First-principles data

1. Ni3Ga intermetallic (I4/mmm), -1.5% uniaxial strain along [110]: DFT (PBEsol) cell volume per atom 10.9 A^3/atom
2. HgCuAgGeS4 (Ama2): DFT (r2SCAN) cell volume per atom 21.8 A^3/atom
3. LuNi4Ga2Al (R-3m), -1% biaxial strain in the (10-10) plane: MACE-MPA-0 (machine-learned potential) cell volume per atom 13.8 A^3/atom
4. MgSiO3 post-perovskite, -3% biaxial strain in the (001) plane: DFT (r2SCAN) cell volume per atom 7.7 A^3/atom [lab value: unstrained MgSiO3 (Pbca): volume = 10.41 Å³/atom (diffraction)]
5. ordered Bi2S1.5Te1.5 (Cm), -1.5% biaxial strain in the (0001) plane: rev-vdW-DF2 (remark: doubtful: it relaxed to a cell whose proportions differ from the given one's by over 8%) cell volume per atom 29.7 A^3/atom
6. NbPt6Sn intermetallic (P4/mmm): vdW-DF cell volume per atom 17.3 A^3/atom
7. BaIn2 intermetallic (Imma): hybrid DFT (HSE06) cell volume per atom 32.6 A^3/atom
8. CaAuCd3 intermetallic (I4mm): PET-OMat-S (machine-learned potential) cell volume per atom 25.0 A^3/atom
9. FeGa5 intermetallic (I4/mcm): PET-OMat-S (machine-learned potential) cell volume per atom 16.3 A^3/atom
10. BaY2S2 (barium yttrium sulfide) (I4/mmm): DFT (PBEsol) cell volume per atom 27.8 A^3/atom
11. Al5N3As2 (R3m): PET-OMat-S (machine-learned potential) cell volume per atom 14.4 A^3/atom
12. TlGeBiI6 (P312): DFT (PBEsol) cell volume per atom 42.1 A^3/atom
13. CoRhAs2 (P21/m): hybrid DFT (HSE06) cell volume per atom 14.1 A^3/atom
14. ordered Hf0.5Zr0.5Ga (C2), -4.5% biaxial strain in the (100) plane: SevenNet-0 (machine-learned potential) cell volume per atom 18.4 A^3/atom
15. TiTa2SiC4 (P3m1), +2% biaxial strain in the (10-10) plane: DFT (r2SCAN) cell volume per atom 13.2 A^3/atom
16. NbTiMoS6 (niobium titanium molybdenum sulfide) (P3m1): rVV10 cell volume per atom 19.3 A^3/atom
17. YLuZr6Cu4 intermetallic (I4mm): MACE-MPA-0 (machine-learned potential) cell volume per atom 20.6 A^3/atom
18. Y3Ni4Ge4 (Immm): DFT (r2SCAN) cell volume per atom 16.7 A^3/atom
19. Ca2SnO4 (calcium tin oxide) (Fddd): DFT (PBEsol) cell volume per atom 15.1 A^3/atom [lab value: Ca2SnO4 (Pbam): volume = 13.02 Å³/atom (diffraction)]
20. Be2Hg3Se3Te2 (R3m), at 4 GPa: DFT (r2SCAN) cell volume per atom 22.0 A^3/atom
21. Rh2Sn3Pb (Fmm2): r2SCAN+rVV10 cell volume per atom 20.1 A^3/atom
22. AgAlSe2 (silver aluminum selenide) (R3m): SevenNet-0 (machine-learned potential) cell volume per atom 25.9 A^3/atom [lab value: AgAlSe2 (I-42d): volume = 23.83 Å³/atom (diffraction)]
23. GeO2 (C2/m): DFT (PBEsol) cell volume per atom 9.9 A^3/atom [lab value: GeO2 (P42/mnm): volume = 9.23 Å³/atom (diffraction)]
24. AuPd2CuSn2 intermetallic (P3m1), +0.5% uniaxial strain along [1-100]: hybrid DFT (HSE06) cell volume per atom 17.0 A^3/atom